Computed values

compound & space group & case & functional & remark & result & experiment \\
\hline
monoclinic Sc4Y3N7 & #8 & -2% biaxial strain in the (001) plane & r2SCAN meta-GGA & - & cell parameter a 14.16 Å; lattice parameter b 3.245 Å; lattice constant c 8.169 Å; density 5.176 g cm⁻³; ⟨dNN⟩ 2.247 Å; shortest bond length from Y to its first coordination sphere 2.260 Å & - \\
trigonal Ga3P2As & #156 & +1.6% biaxial strain in the (0001) plane & DFT (PBEsol) & - & cell parameter a 3.959 Å; lattice constant c 9.476 Å; density 4.468 g cm⁻³; ⟨dNN⟩ 2.378 Å; shortest bond length from P to its first coordination sphere 2.354 Å; longest P bond length in the first coordination shell 2.402 Å & - \\
orthorhombic NaNO2 & #44 & +1.6% uniaxial strain along [010] & DFT (PBEsol) & - & cell parameter a 3.540 Å; lattice parameter b 5.507 Å; lattice constant c 5.517 Å; density 2.131 g cm⁻³; ⟨dNN⟩ 1.570 Å; shortest bond length from N to its first coordination sphere 1.263 Å & NaNO2 (Imm2): a = 3.665, b = 5.358, c = 5.67 Å (diffraction, on the paper's own axes); unstrained NaNO2 (orthorhombic, Imm2): density = 2.17 g/cm³ (273 K) \\
monoclinic NiCoGeSi & #6 & - & DFT (PBEsol) & - & cell parameter a 5.246 Å; lattice parameter b 3.204 Å; lattice constant c 5.837 Å; density 7.391 g cm⁻³; ⟨dNN⟩ 2.282 Å; β (conventional cell) 90.24 deg & - \\
monoclinic Ni2PtIrSi4 & #6 & - & DFT (PBEsol) & - & cell parameter a 5.352 Å; lattice parameter b 3.365 Å; lattice constant c 5.849 Å; density 9.725 g cm⁻³; ⟨dNN⟩ 2.319 Å; β (conventional cell) 90.23 deg & - \\
orthorhombic GaYBa2Te5 & #36 & -3.6% uniaxial strain along [001] & DFT-LDA & - & cell parameter a 4.461 Å; lattice parameter b 20.16 Å; lattice constant c 13.24 Å; density 5.974 g cm⁻³; ⟨dNN⟩ 2.902 Å; shortest bond length from Ga to its first coordination sphere 2.573 Å & GaYBa2Te5 (Cmc21): a = 4.441, b = 20.035, c = 14.053 Å (153 K, diffraction, on the paper's own axes) \\
rhombohedral FeY2NaO6 & #148 & - & r2SCAN meta-GGA & - & cell parameter a 5.601 Å; lattice constant c 12.85 Å; density 5.034 g cm⁻³; ⟨dNN⟩ 1.962 Å; shortest bond length from O to its first coordination sphere 1.848 Å; longest O bond length in the first coordination shell 1.848 Å & - \\
GeSi4 & R3m & - & DFT (PBEsol) & - & cell parameter a 3.873 Å; lattice constant c 47.41 Å; density 2.993 g cm⁻³; ⟨dNN⟩ 2.362 Å; shortest bond length from Si to its first coordination sphere 2.349 Å; longest Si bond length in the first coordination shell 2.402 Å & - \\
orthorhombic MnY2BaO5 & #71 & +0.8% uniaxial strain along [100] & DFT (PBEsol) & - & cell parameter a 3.787 Å; lattice parameter b 5.736 Å; lattice constant c 11.39 Å; density 6.043 g cm⁻³; ⟨dNN⟩ 2.206 Å; shortest bond length from Y to its first coordination sphere 2.215 Å & - \\
Sr2HfTiO6 & P4/m & -0.75% biaxial strain in the (001) plane & DFT (PBE) & - & cell parameter a 5.625 Å; lattice constant c 4.105 Å; density 6.362 g cm⁻³; ⟨dNN⟩ 2.126 Å; shortest bond length from Hf to its first coordination sphere 2.053 Å; longest Hf bond length in the first coordination shell 2.066 Å & - \\
PtPdTe4 & C2/m & - & DFT (PBEsol) & - & cell parameter a 12.37 Å; lattice parameter b 4.038 Å; lattice constant c 7.000 Å; density 9.339 g cm⁻³; ⟨dNN⟩ 2.692 Å; β (conventional cell) 124.4 deg & - \\
trigonal Sn2TiSiO8 & #156 & - & DFT (PBEsol) & - & cell parameter a 5.875 Å; lattice constant c 9.763 Å; density 2.511 g cm⁻³; ⟨dNN⟩ 1.738 Å; shortest bond length from Ti to its first coordination sphere 1.774 Å; longest Ti bond length in the first coordination shell 1.805 Å & - \\
rhombohedral In2PAs & #160 & - & DFT (PBE) & - & cell parameter a 4.293 Å; lattice constant c 21.05 Å; density 4.976 g cm⁻³; ⟨dNN⟩ 2.607 Å & - \\
HgZn2Sn3P6 & P-4m2 & -1% biaxial strain in the (110) plane & DFT (PBE) & - & cell parameter a 4.086 Å; lattice constant c 17.24 Å; density 5.040 g cm⁻³; ⟨dNN⟩ 2.473 Å; shortest bond length from Zn to its first coordination sphere 2.397 Å; longest Zn bond length in the first coordination shell 2.397 Å & - \\
tetragonal ZrGeO4 & #119 & -1.5% biaxial strain in the (110) plane & r2SCAN meta-GGA & - & cell parameter a 3.830 Å; lattice constant c 10.05 Å; density 5.136 g cm⁻³; ⟨dNN⟩ 1.917 Å; shortest bond length from O to its first coordination sphere 1.863 Å; longest O bond length in the first coordination shell 2.445 Å & - \\
monoclinic SnGe4SSe4 & #12 & - & DFT (PBEsol) & - & cell parameter a 13.13 Å; lattice parameter b 3.956 Å; lattice constant c 9.728 Å; density 5.717 g cm⁻³; ⟨dNN⟩ 2.734 Å; β (conventional cell) 119.5 deg & - \\
orthorhombic NiCo2FeB2 & #42 & -2% biaxial strain in the (100) plane & DFT (PBEsol) & - & cell parameter a 4.254 Å; lattice parameter b 6.910 Å; lattice constant c 6.811 Å; density 8.427 g cm⁻³; ⟨dNN⟩ 2.086 Å; shortest bond length from B to its first coordination sphere 2.078 Å & - \\
tetragonal Fe2CsSiAs & #107 & - & DFT (PBEsol) & - & cell parameter a 3.668 Å; lattice constant c 15.45 Å; density 5.553 g cm⁻³; ⟨dNN⟩ 2.543 Å; shortest bond length from Cs to its first coordination sphere 3.557 Å; longest Cs bond length in the first coordination shell 3.668 Å & - \\
MoW2S3Se3 & - & isolated sheet, +2.4% uniaxial strain in its plane, at right angles to a shortest lattice vector & DFT (PBEsol) & - & cell parameter a 3.193 Å; lattice parameter b 17.03 Å; ⟨dNN⟩ 2.439 Å; thickness between the outermost atoms 3.394 Å; shortest bond length from W to its first coordination sphere 2.397 Å; longest W bond length in the first coordination shell 2.550 Å & - \\
tetragonal Al8Fe4Y & #139 & -0.8% biaxial strain in the (001) plane & DFT (PBEsol) & - & cell parameter a 8.547 Å; lattice constant c 4.988 Å; density 4.814 g cm⁻³; ⟨dNN⟩ 2.550 Å; shortest bond length from Al to its first coordination sphere 2.487 Å; longest Al bond length in the first coordination shell 3.160 Å & unstrained Al8Fe4Y (I4/mmm): a = 8.756, c = 5.045 Å (single crystal, single-crystal X-ray diffraction) \\
hexagonal BN & #187 & +1.5% biaxial strain in the (0001) plane & r2SCAN+rVV10 & - & cell parameter a 2.540 Å; lattice constant c 6.456 Å; density 2.286 g cm⁻³; ⟨dNN⟩ 1.466 Å; shortest bond length from N to its first coordination sphere 1.466 Å; longest N bond length in the first coordination shell 1.466 Å & unstrained BN (phase not stated): density = 2.25 g/cm³ (300 K); unstrained BN (α, hexagonal, P-6m2): a = 2.504, c = 6.661 Å \\
HfC & R3m & -1.2% biaxial strain in the (11-20) plane & DFT (PBEsol) & - & cell parameter a 3.584 Å; lattice constant c 89.61 Å; density 10.33 g cm⁻³; ⟨dNN⟩ 2.142 Å; shortest bond length from C to its first coordination sphere 2.112 Å; longest C bond length in the first coordination shell 2.183 Å & unstrained HfC (Fm-3m): density = 12.7 g/cm³ (ceramic, 298 K) \\
ZnCl2 & Pna21 & - & DFT (PBEsol) & - & cell parameter a 6.381 Å; lattice parameter b 7.813 Å; lattice constant c 6.102 Å; density 2.975 g cm⁻³; ⟨dNN⟩ 2.264 Å; shortest bond length from Zn to its first coordination sphere 2.263 Å & a = 6.443, b = 7.693, c = 6.125 Å (X-ray diffraction, on the paper's own axes), density = 2.98 g/cm³ (δ, calculated from lattice parameters) \\
SnCO4 & Cc & -1% biaxial strain in the (001) plane & DFT (PBEsol) & - & cell parameter a 7.884 Å; lattice parameter b 4.855 Å; lattice constant c 7.758 Å; density 4.587 g cm⁻³; ⟨dNN⟩ 1.484 Å; shortest bond length from C to its first coordination sphere 1.371 Å & - \\
trigonal K2GeF6 & #164 & - & DFT (PBEsol) & - & cell parameter a 5.629 Å; lattice constant c 4.645 Å; density 3.450 g cm⁻³; ⟨dNN⟩ 2.046 Å; shortest bond length from Ge to its first coordination sphere 1.820 Å; longest Ge bond length in the first coordination shell 1.820 Å & a = 5.62, c = 4.65 Å (X-ray diffraction), density = 3.32 g/cm³ \\
rhombohedral ZrHfCs4I12 & #166 & +2% biaxial strain in the (10-10) plane & DFT (PBEsol) & - & cell parameter a 8.124 Å; lattice constant c 40.69 Å; density 4.901 g cm⁻³; ⟨dNN⟩ 3.110 Å; shortest bond length from I to its first coordination sphere 2.825 Å; longest I bond length in the first coordination shell 2.854 Å & - \\
tetragonal MnTiCa2O6 & #123 & at 8 GPa & DFT-LDA & not the ground state & cell parameter a 3.711 Å; lattice constant c 7.368 Å; density 4.566 g cm⁻³; ⟨dNN⟩ 1.981 Å; shortest bond length from O to its first coordination sphere 1.795 Å; longest O bond length in the first coordination shell 1.889 Å & - \\
LaYO3 & C2/m & - & r2SCAN meta-GGA & - & cell parameter a 13.58 Å; lattice parameter b 3.836 Å; lattice constant c 6.537 Å; density 6.087 g cm⁻³; ⟨dNN⟩ 2.301 Å; β (conventional cell) 117.9 deg & - \\
rhombohedral Al2MgS2Se2 & #166 & - & PBE+D3(BJ) & - & cell parameter a 3.785 Å; lattice constant c 37.36 Å; density 3.228 g cm⁻³; ⟨dNN⟩ 2.302 Å; shortest bond length from Mg to its first coordination sphere 2.557 Å; longest Mg bond length in the first coordination shell 2.557 Å & - \\
Ba2CoPd4Al4 & Cmce & - & DFT (PBE) & - & cell parameter a 10.01 Å; lattice parameter b 14.42 Å; lattice constant c 6.193 Å & - \\
SrPbGeO4 & P212121 & - & DFT (PBE) & - & cell parameter a 6.090 Å; lattice parameter b 7.421 Å; lattice constant c 10.10 Å; density 6.282 g cm⁻³; ⟨dNN⟩ 1.954 Å; shortest bond length from O to its first coordination sphere 1.764 Å & - \\
rock-salt TiN & Fm-3m & - & DFT-LDA & - & cell parameter a 4.176 Å; density 5.641 g cm⁻³; ⟨dNN⟩ 2.088 Å; shortest bond length from N to its first coordination sphere 2.088 Å; longest N bond length in the first coordination shell 2.088 Å & a = 4.23 Å, density = 5.44 g/cm³ (cubic, theoretical (X-ray) density) \\